Calculated properties

Calculations on zinc-blende GaP [F-43m] with DFT-LDA yield a bulk modulus of 92 GPa. As measured, it has a bulk modulus of 88.7 GPa.
Calculations on LaAgO2 (lanthanum silver oxide) [No. 166] with DFT (PBE) yield an effective mass of electrons of 0.75 mₑ.